DFT results

| formula | space group | system | measured | method | result |
|---|---|---|---|---|---|
| SrCaNb2O6 | P4/mmm | - | - | PBEsol | lattice constant a 4.001 Å; lattice constant c 8.000 Å; density 5.309 g/cm³; mean distance to the nearest neighbour 2.160 Å |
| Ti2CoNiSi2 | Amm2 | - | - | PBEsol | lattice constant a 7.319 Å; lattice constant b 10.40 Å; lattice constant c 5.995 Å; density 5.887 g/cm³; mean distance to the nearest neighbour 2.389 Å; shortest distance from Co to its first shell of neighbours 2.304 Å |
| La2RuAlO6 | P4/mmm | 4 GPa | - | PBEsol | lattice constant a 3.830 Å; lattice constant c 7.645 Å; density 7.432 g/cm³; mean distance to the nearest neighbour 2.044 Å; shortest distance from Ru to its first shell of neighbours 1.915 Å; longest distance from Ru to its first shell of neighbours 1.993 Å |
| Ga2NBr | P-6m2 | - | - | r²SCAN+rVV10 | lattice constant a 3.277 Å; lattice constant c 18.11 Å; density 4.601 g/cm³; mean distance to the nearest neighbour 2.268 Å |
| mitrofanovite Pt3Te4 | R-3m | - | a = 3.987, c = 35.361 Å (powder X-ray diffraction) | PBE+D3(BJ) | lattice constant a 4.005 Å; lattice constant c 34.84 Å; density 11.28 g/cm³; mean distance to the nearest neighbour 2.649 Å; shortest distance from Te to its first shell of neighbours 2.616 Å; longest distance from Te to its first shell of neighbours 2.693 Å |
| K3ZnH5 | I4/mcm | - | a = 7.582, c = 11.167 Å (diffraction) | PBEsol | lattice constant a 7.347 Å; lattice constant c 10.99 Å; density 2.101 g/cm³; mean distance to the nearest neighbour 2.116 Å; shortest distance from Zn to its first shell of neighbours 1.643 Å; longest distance from Zn to its first shell of neighbours 1.643 Å |
| GaAlSbBi | P3m1 | (0001) in-plane biaxial strain of +0.75% | - | PBE | lattice constant a 4.494 Å; lattice constant c 7.334 Å; density 5.534 g/cm³; mean distance to the nearest neighbour 2.734 Å; shortest distance from Bi to its first shell of neighbours 2.765 Å; longest distance from Bi to its first shell of neighbours 2.790 Å |
| Fe4GeSi3 | R3 | (0001) in-plane biaxial strain of +1% | - | PBE | lattice constant a 6.431 Å; lattice constant c 7.822 Å; density 6.761 g/cm³; mean distance to the nearest neighbour 2.310 Å; shortest distance from Si to its first shell of neighbours 2.303 Å; longest distance from Si to its first shell of neighbours 2.827 Å |
| ReRu3 | P63/mmc | - | - | PBEsol | lattice constant a 5.414 Å; lattice constant c 4.282 Å; density 14.95 g/cm³; mean distance to the nearest neighbour 2.649 Å; shortest distance from Ru to its first shell of neighbours 2.649 Å; longest distance from Ru to its first shell of neighbours 2.713 Å |
| RbVF3 | Pm-3m | - | a = 4.17 Å | PBE | lattice constant a 4.228 Å; density 4.248 g/cm³; mean distance to the nearest neighbour 2.289 Å |
| HfSeS | P-3m1 | +1.5% biaxial strain in the (0001) plane | - | PBE+D3(BJ) | lattice constant a 3.718 Å; lattice constant c 23.57 Å; density 6.816 g/cm³; mean distance to the nearest neighbour 2.617 Å; shortest distance from Se to its first shell of neighbours 2.669 Å; longest distance from Se to its first shell of neighbours 2.669 Å |
| GeBi3InTe7 | P3m1 | - | - | rVV10 | lattice constant a 4.433 Å; lattice constant c 24.02 Å; density 6.936 g/cm³; mean distance to the nearest neighbour 3.087 Å; shortest distance from Ge to its first shell of neighbours 3.054 Å; longest distance from Ge to its first shell of neighbours 3.067 Å |
| CoZnTe2 | R3m | +1.5% uniaxial strain along [1-100] | - | PBEsol | lattice constant a 4.176 Å; lattice constant c 20.20 Å; density 6.266 g/cm³; mean distance to the nearest neighbour 2.505 Å; shortest distance from Te to its first shell of neighbours 2.475 Å; longest distance from Te to its first shell of neighbours 2.632 Å |
| BaSrZr2O6 | P4/mmm | - | - | r2SCAN | lattice constant a 4.176 Å; lattice constant c 8.351 Å; density 5.739 g/cm³; mean distance to the nearest neighbour 2.251 Å |
| α-Ti | P63/mmc | - | a = 2.95, c = 4.68 Å (hcp (α), 293 K, X-ray diffraction), density = 4.5 g/cm³ (α, hexagonal) | PBEsol | lattice constant a 2.896 Å; lattice constant c 4.578 Å; density 4.780 g/cm³; mean distance to the nearest neighbour 2.835 Å; shortest distance from Ti to its first shell of neighbours 2.835 Å; longest distance from Ti to its first shell of neighbours 2.896 Å |
| alpha-silicon nitride | - | ε_[11-20] = -0.5%, uniaxial | unstrained Si3N4 (α, P31c): a = 7.748, c = 5.618 Å (298 K), density = 3.18 g/cm³ (ceramic, sintered) | PBEsol | lattice constant a 7.773 Å; lattice constant c 5.641 Å; density 3.168 g/cm³; mean distance to the nearest neighbour 1.731 Å; shortest distance from N to its first shell of neighbours 1.725 Å; longest distance from N to its first shell of neighbours 1.753 Å |
| SiGe | Cm | (010) in-plane biaxial strain of -2% | - | PBEsol | lattice constant a 20.00 Å; lattice constant b 3.976 Å; lattice constant c 6.667 Å; density 4.014 g/cm³; mean distance to the nearest neighbour 2.365 Å; shortest distance from Si to its first shell of neighbours 2.333 Å |
| ferroelectric lithium tantalate | - | (11-20) in-plane biaxial strain of +1.2% | unstrained LiTaO3 (R3c): a = 5.148, c = 13.767 Å (single crystal, single-crystal XRD), density = 7.5 g/cm³ (single crystal) | PBEsol | lattice constant a 5.182 Å; lattice constant c 13.94 Å; density 7.318 g/cm³; mean distance to the nearest neighbour 1.947 Å; shortest distance from Li to its first shell of neighbours 2.046 Å; longest distance from Li to its first shell of neighbours 2.305 Å |
| ErZn5 | P6/mmm | - | a = 5.388, c = 4.185 Å (diffraction) | PBE | lattice constant a 5.344 Å; lattice constant c 4.236 Å; density 7.833 g/cm³; mean distance to the nearest neighbour 2.698 Å |
| VReS4 | P-6m2 | 2 GPa | - | rev-vdW-DF2 | lattice constant a 3.135 Å; lattice constant c 11.44 Å; density 6.230 g/cm³; mean distance to the nearest neighbour 2.367 Å |
| Na2NiCoAs2 | P-4m2 | (110) in-plane biaxial strain of -1.5% | - | PBE | lattice constant a 3.950 Å; lattice constant c 6.807 Å; density 4.902 g/cm³; mean distance to the nearest neighbour 2.569 Å; shortest distance from Ni to its first shell of neighbours 2.377 Å; longest distance from Ni to its first shell of neighbours 2.377 Å |
| PbGe9 | Imm2 | - | - | PBE | lattice constant a 4.154 Å; lattice constant b 20.85 Å; lattice constant c 5.915 Å; density 5.582 g/cm³; mean distance to the nearest neighbour 2.523 Å; shortest distance from Pb to its first shell of neighbours 2.704 Å |
| LuEr2Mn2Si3 | Cmcm | - | - | PBE | lattice constant a 4.109 Å; lattice constant b 10.61 Å; lattice constant c 13.58 Å |
| RuAs4 | P21/c | (100) in-plane biaxial strain of +1% | - | PBE | lattice constant a 5.041 Å; lattice constant b 5.143 Å; lattice constant c 7.646 Å; density 6.814 g/cm³; mean distance to the nearest neighbour 2.466 Å; shortest distance from As to its first shell of neighbours 2.453 Å |